Relaxed structures from a DFT study of vanadium (V, which isn't a vacancy) on Sb's site in Sb2Se3 (Pnma)

They can include metastable forms and reference structures, such as a clean host or a free molecule. Learned potentials proposed many of the starting structures, and made any amorphous part.

A periodic cell (Sb23Se36V, net moment 2 μB), relaxed in DD-RSH-CAM:
60
Lattice="0 0 -11.609 0 -11.9659 0 -12.0115 0 0" pbc="T T T"
Sb -4.256 -8.963 -11.252
Sb -4.328 -4.955 -11.169
Sb -4.262 -0.955 -11.242
Se -10.455 -9.027 -10.951
Se -10.5 -5.035 -10.956
Se -10.48 -1.059 -10.943
Se -6.699 -9.139 -10.336
Se -6.706 -0.8 -10.341
Se -6.664 -4.983 -10.081
Sb -11.647 -11.012 -9.617
Sb -11.651 -7.03 -9.618
Sb -11.676 -3.042 -9.612
Se -3.494 -10.952 -9.422
Se -3.538 -7.026 -9.406
Se -3.561 -2.923 -9.391
Se -9.519 -10.992 -8.014
Se -9.525 -7.003 -8.025
Se -9.539 -3.015 -8.03
Sb -5.594 -10.937 -7.767
Sb -5.656 -6.954 -7.804
Sb -5.68 -2.964 -7.781
Se -0.642 -8.978 -7.265
Se -0.64 -4.997 -7.279
Se -0.645 -1.002 -7.268
Se -4.524 -4.952 -6.491
Se -4.469 -8.94 -6.425
Se -4.481 -0.965 -6.423
Sb -10.282 -9.001 -6.235
Sb -10.282 -5.012 -6.239
Sb -10.285 -1.033 -6.236
Sb -1.731 -6.974 -5.356
Sb -1.732 -2.971 -5.355
Sb -1.725 -10.952 -5.349
Se -7.53 -10.986 -5.173
Se -7.565 -7.022 -5.152
Se -7.582 -2.972 -5.153
Se -11.373 -10.978 -4.304
Se -11.384 -6.978 -4.311
Se -11.381 -3.013 -4.318
Sb -6.399 -9.013 -3.778
Sb -6.497 -4.997 -3.762
Sb -6.406 -0.99 -3.778
Se -2.47 -8.963 -3.556
Se -2.523 -4.977 -3.567
Se -2.465 -0.992 -3.56
Se -8.591 -4.977 -2.2
Se -8.446 -9.165 -2.079
Se -8.441 -0.797 -2.052
Sb -0.325 -8.939 -2
Sb -0.394 -4.96 -1.988
Sb -0.324 -0.978 -1.987
Se -5.182 -10.961 -1.66
Se -5.407 -6.95 -1.489
Se -5.404 -3.006 -1.486
Se -1.45 -10.937 -0.627
Se -1.528 -6.966 -0.629
Se -1.534 -2.944 -0.629
V -7.324 -10.942 -0.533
Sb -7.769 -7.065 -0.425
Sb -7.767 -2.903 -0.425

A periodic cell (Sb23Se36V, charge -1, net moment 3 μB), relaxed in DD-RSH-CAM:
60
Lattice="0 0 -11.609 0 -11.9659 0 -12.0115 0 0" pbc="T T T"
Sb -4.306 -9.006 -11.363
Sb -4.306 -0.907 -11.351
Sb -4.277 -4.948 -11.091
Se -10.464 -9.038 -10.949
Se -10.505 -5.04 -10.939
Se -10.492 -1.062 -10.939
Se -6.668 -9.059 -10.278
Se -6.668 -0.867 -10.277
Se -6.628 -4.973 -10.051
Sb -11.654 -11.02 -9.606
Sb -11.657 -7.036 -9.601
Sb -11.683 -3.05 -9.591
Se -3.494 -10.943 -9.485
Se -3.477 -6.986 -9.407
Se -3.498 -2.942 -9.391
Se -9.525 -10.998 -8.015
Se -9.517 -7.015 -8.029
Se -9.532 -3.022 -8.03
Sb -5.556 -10.927 -7.817
Sb -5.583 -6.938 -7.837
Sb -5.608 -2.959 -7.812
Se -0.632 -8.991 -7.262
Se -0.624 -5.007 -7.294
Se -0.634 -1.005 -7.267
Se -4.444 -8.945 -6.442
Se -4.52 -4.941 -6.433
Se -4.451 -0.944 -6.445
Sb -10.268 -9.009 -6.226
Sb -10.273 -5.027 -6.237
Sb -10.271 -1.046 -6.226
Sb -1.731 -10.961 -5.357
Sb -1.733 -6.981 -5.356
Sb -1.733 -2.981 -5.356
Se -7.56 -10.977 -5.158
Se -7.574 -7.021 -5.164
Se -7.583 -2.956 -5.162
Se -11.372 -10.985 -4.309
Se -11.375 -6.988 -4.322
Se -11.371 -3.019 -4.332
Sb -6.522 -4.995 -3.776
Sb -6.462 -8.998 -3.736
Sb -6.471 -0.988 -3.734
Se -2.46 -8.962 -3.561
Se -2.493 -4.984 -3.564
Se -2.457 -1.007 -3.564
Se -8.611 -4.968 -2.205
Se -8.521 -9.072 -2.096
Se -8.523 -0.877 -2.078
Sb -0.307 -8.941 -2.003
Sb -0.358 -4.966 -1.979
Sb -0.31 -0.987 -1.99
Se -5.193 -10.948 -1.59
Se -5.428 -6.946 -1.516
Se -5.427 -2.992 -1.505
Se -1.444 -10.943 -0.642
Se -1.511 -6.961 -0.643
Se -1.52 -2.96 -0.642
V -7.516 -10.949 -0.425
Sb -7.773 -7.061 -0.426
Sb -7.772 -2.894 -0.418

A periodic cell (Sb23Se36V, charge -2, net moment 4 μB), relaxed in DD-RSH-CAM:
60
Lattice="0 0 -11.609 0 -11.9659 0 -12.0115 0 0" pbc="T T T"
Sb -4.371 -0.715 -11.373
Se -10.11 -9.706 -11.272
Sb -4.317 -8.839 -11.337
Sb -4.292 -4.762 -11.089
Se -10.501 -5.166 -10.9
Se -10.51 -1.327 -10.908
Se -6.671 -8.874 -10.255
Se -6.742 -0.69 -10.295
Se -6.652 -4.819 -10.057
Sb -11.556 -11.168 -9.761
Sb -11.715 -7.102 -9.59
Sb -11.743 -3.238 -9.592
Se -3.524 -10.804 -9.485
Se -3.48 -6.827 -9.418
Se -3.541 -2.773 -9.389
Se -9.523 -11.146 -7.976
Se -9.579 -7.122 -7.989
Se -9.591 -3.176 -7.98
Sb -5.604 -6.787 -7.868
Sb -5.595 -10.78 -7.83
Sb -5.648 -2.81 -7.81
Se -0.687 -9.114 -7.197
Se -0.684 -5.142 -7.174
Se -0.696 -1.145 -7.201
Se -4.452 -8.798 -6.478
Se -4.479 -0.793 -6.455
Se -4.538 -4.781 -6.444
Sb -10.301 -9.168 -6.234
Sb -10.312 -5.178 -6.16
Sb -10.319 -1.201 -6.22
Sb -1.74 -3.183 -5.353
Sb -1.75 -11.116 -5.293
Sb -1.736 -7.19 -5.279
Se -7.529 -6.863 -5.208
Se -7.586 -2.812 -5.15
Se -7.537 -10.816 -5.147
Se -11.382 -11.127 -4.252
Se -11.378 -7.129 -4.238
Se -11.411 -3.135 -4.235
Sb -6.39 -8.83 -3.785
Sb -6.514 -4.848 -3.784
Sb -6.485 -0.838 -3.7
Se -2.451 -9.116 -3.473
Se -2.529 -5.131 -3.498
Se -2.499 -1.131 -3.507
Se -8.487 -8.852 -2.213
Se -8.616 -4.836 -2.226
Se -8.562 -0.719 -2.087
Sb -0.221 -9.146 -1.962
Sb -0.377 -5.111 -1.972
Sb -0.349 -1.139 -1.998
Se -5.275 -10.79 -1.567
Se -5.401 -6.776 -1.526
Se -5.435 -2.837 -1.519
Se -1.456 -11.07 -0.582
Se -1.435 -7.146 -0.597
Se -1.534 -3.109 -0.594
Sb -7.763 -6.891 -0.481
V -7.667 -10.714 -0.427
Sb -7.781 -2.712 -0.419

A periodic cell (Sb23Se36V, charge +1, net moment 1 μB), relaxed in DD-RSH-CAM:
60
Lattice="0 0 -11.609 0 -11.9659 0 -12.0115 0 0" pbc="T T T"
Sb -4.267 -8.976 -11.206
Sb -4.35 -4.974 -11.218
Sb -4.287 -0.979 -11.191
Se -10.432 -8.997 -10.966
Se -10.481 -5.008 -10.968
Se -10.458 -1.025 -10.959
Se -6.72 -9.16 -10.347
Se -6.732 -0.797 -10.329
Se -6.656 -4.989 -10.081
Sb -11.623 -10.981 -9.631
Sb -11.619 -6.995 -9.614
Sb -11.64 -3.009 -9.613
Se -3.502 -10.969 -9.399
Se -3.535 -7.058 -9.41
Se -3.551 -2.918 -9.395
Se -9.518 -10.974 -8.005
Se -9.501 -6.991 -8.018
Se -9.518 -3.003 -8.022
Sb -5.662 -6.964 -7.809
Sb -5.681 -2.978 -7.794
Sb -5.617 -10.945 -7.743
Se -0.65 -8.967 -7.268
Se -0.642 -4.985 -7.285
Se -0.649 -0.989 -7.271
Se -4.506 -4.969 -6.521
Se -4.481 -8.956 -6.411
Se -4.497 -0.976 -6.418
Sb -10.295 -8.982 -6.232
Sb -10.287 -4.996 -6.236
Sb -10.291 -1.019 -6.234
Sb -1.727 -6.976 -5.355
Sb -1.728 -2.972 -5.357
Sb -1.727 -10.955 -5.348
Se -7.557 -10.986 -5.171
Se -7.581 -2.99 -5.154
Se -7.567 -7.022 -5.137
Se -11.375 -10.97 -4.299
Se -11.384 -6.967 -4.305
Se -11.377 -3.009 -4.32
Sb -6.413 -9.026 -3.785
Sb -6.497 -4.994 -3.767
Sb -6.416 -0.979 -3.787
Se -2.475 -8.96 -3.557
Se -2.52 -4.974 -3.565
Se -2.476 -0.995 -3.564
Se -8.587 -4.978 -2.208
Se -8.443 -9.177 -2.067
Se -8.446 -0.801 -2.061
Sb -0.339 -8.945 -1.995
Sb -0.4 -4.967 -1.982
Sb -0.345 -0.989 -1.985
Se -5.196 -10.976 -1.683
Se -5.383 -6.963 -1.498
Se -5.387 -3.009 -1.499
V -7.304 -10.973 -0.552
Se -1.463 -10.938 -0.617
Se -1.518 -6.964 -0.607
Se -1.534 -2.947 -0.61
Sb -7.756 -7.077 -0.434
Sb -7.762 -2.906 -0.439
